DFT results

Q: What does HSEsol give for GaKSe2 (space group I-42d)?
A: The theoretical energy band gap is 2.65 eV.

Task: estimate the PBEsol result for SSeZn2 (space group P-4m2) (-0.8% biaxial strain in the (001) plane).
Answer: theoretical energy band gap 1.55 eV

Q: What does HSE06@PBE give for Pb2ZrSnO6 (space group P4/mmm)?
A: The theoretical energy band gap is 3.53 eV.

Q: What does HSE06@PBE give for Ga4SSe7Tl4 (space group P3m1)?
A: The theoretical energy band gap is 0.29 eV.

Task: estimate the PBE0@PBE result for phenacite-type Ge3N4 (-1% biaxial strain in the (0001) plane).
Answer: theoretical energy band gap 4.09 eV

Q: What does PBE give for AlLaO6SnTi (space group F-43m) (+2% uniaxial strain along [111]) (remark: doubtful: the cell's symmetry or starting geometry may have kept it from a lower structure)?
A: The theoretical energy band gap is 2.00 eV.

Task: estimate the HSE06@PBE result for Zn3SiO5 (space group P4/nmm).
Answer: theoretical energy band gap 3.43 eV

Q: What does HSE06@PBE give for In2Ga2S3Se (space group P3m1) (+1.5% biaxial strain in the (0001) plane, other dimensions held)?
A: The theoretical energy band gap is 1.33 eV.

Task: estimate the PBEsol result for N5Nb2Ta2Ti (space group I4/mmm).
Answer: theoretical energy band gap 0.00 eV

In experiments on O2Sn (phase not stated), the band gap is 3.5 eV (before swift heavy ion irradiation).
Q: What does PBE give for O2Sn (space group I4/m)?
A: The theoretical energy band gap is 1.67 eV.

Task: estimate the HSE06@PBE result for CdLi2O4Si (space group C2221) (+1.5% uniaxial strain along [001], other dimensions held).
Answer: theoretical energy band gap 4.39 eV

In the lab, Mo0.5W0.5Se2 (monolayer, P63/mmc) shows an optical gap of 1.65 eV (monolayer, 12 K, photoluminescence).
Q: What does HSE06@PBE give for WMoSe4 (space group Pmma) (+2% biaxial strain in the (100) plane)?
A: The theoretical energy band gap is 1.14 eV.